Computed values

cubic GeTe (Fm-3m), (311) surface, ending in half a plane of Ge over Te, from the bulk band edges by r2SCAN+rVV10 => ionization energy 4.46 eV
beta-tin monoselenide (Cmcm), (131)-oriented surface, Sn termination above Se, from the bulk band edges by r2SCAN+rVV10 => electron affinity 4.28 eV; vs lab value: SnSe (orthorhombic (GeS-type, Pnma)): electron affinity 4.03 eV ((100) face, photoemission plus optical absorption)
SmNaSe2 (R-3m), Zr atom occupying a Sm lattice site (Zr_Sm) by DD-RSH-CAM (remark: further charges may be stable; 4f levels left out) => transition level above valence band (+1/0) 2.44 eV, transition level below conduction band (+1/0) 0.57 eV
alpha-quartz SiO2 (P3221), N on O's site next to P on Si's site by HSE06 => binding energy (positive if they attract) (Fermi level at the valence band's top) -0.99 eV, binding energy (positive if they attract) (Fermi level at mid-gap) 2.42 eV, binding energy (positive if they attract) (between neutral defects) 5.07 eV
P2S7 (P21/c), Cl atom occupying a S lattice site (Cl_S), site 4e at 0.45 0.1 0.62 by r2SCAN+rVV10 with HSE06 band edges => transition level above valence band (+1/0) 1.64 eV, transition level below conduction band (+1/0) 1.32 eV, transition level above valence band (0/-1) 1.74 eV, transition level below conduction band (0/-1) 1.23 eV
ZnMg2Te3 (Cc), vacant Mg site (Va_Mg), site 4a at 0 0.08 0 by r2SCAN+rVV10 with HSE06 band edges => zero phonon line (electron capture at charge -1) 1.57 eV, relaxation energy (electron capture at charge -1) 0.34 eV, mean phonon energy (electron capture at charge -1) 22 meV, lower bound on the Huang Rhys factor (electron capture at charge -1) 15.4, classical barrier to nonradiative capture (electron capture at charge -1) 1.11 eV, emission peak if radiative (electron capture at charge -1) 1.23 eV
CdGaON (Pca21), N on O's site, in equilibrium with the phases into which the crystal would decompose by r2SCAN with HSE06 band edges => formation energy with Fermi level in mid gap 1.91 eV
Zr5Ge4 (P41212), (001)-oriented surface, a half-occupied layer of Zr termination above Zr and Ge by r2SCAN => mean surface energy 1.82 J/m², mean tensile surface stress averaged over directions 1.7 N/m
V3B2 (P4/mbm), (100)-oriented surface, V termination above B by r2SCAN => surface energy 4.20 J/m2
o-zirconium(IV) nitride, (101)-oriented surface, ZrN termination above N, from the bulk band edges by HSE06 => electron affinity 3.14 eV
LaPt2In (P63/mmc), (0001) surface, ending in half a plane of In over Pt by r2SCAN => surface energy 1.19 J/m2
MoYO4 (C2/c), (010)-oriented surface, 2 O termination above Y by r2SCAN+U => surface energy 0.87 J/m2
Si (silicon), Al substitutional next to a N substitutional (Al_Si–N_Si) by r2SCAN (remark: at or just beyond a band edge in HSE06) => transition level above valence band (-1/-2) 0.95 eV
GaMg3Sr (P21/m), (10-1)-oriented surface, Sr termination above Mg by r2SCAN => tensile surface stress averaged over directions 0.5 N/m
BaGaSnH (P3m1), interstitial H, in equilibrium with the phases into which the crystal would decompose by r2SCAN with HSE06 band edges (remark: further charges may be stable) => formation energy with Fermi level in mid gap 0.78 eV
pre-perovskite PTO (I4/m), neutral vacant O site (Va_O), site 8h at 0.21 0.33 0, O-rich by r2SCAN => unrelaxed formation energy 5.10 eV, change of net moment 0.0 μB